| Formula | Symmetry | Case | Functional | Volume [Å³/atom] | measured |
|---|---|---|---|---|---|
| In2AsBi | I-42d | - | HSE06 | 33.0 | - |
| MnFe2Co3 | P4/mmm | +1.2% biaxial strain in the (110) plane | HISS | 12.4 | - |
| PbZn4SeTe4 | R3m | - | r2SCAN | 30.3 | - |
| zinc carbodiimide | R-3m | -2.4% biaxial strain in the (11-20) plane | r2SCAN | 10.4 | unstrained ZnCN2 (I-42d): volume 13.16 Å³/atom (293 K, diffraction) |
| BaO | P63mc | - | r2SCAN+D3(BJ)-ATM | 24.1 | - |
| ScIn2AlN4 | Amm2 | at 5 GPa | PET-OMat-S (machine-learned potential) | 13.8 | - |
| Sn4TiS4Se6 | P3m1 | - | CHGNet 0.3.0+D3(BJ) (machine-learned potential) | 22.8 | - |
| TiGaB | P-6m2 | - | PBEsol | 11.9 | - |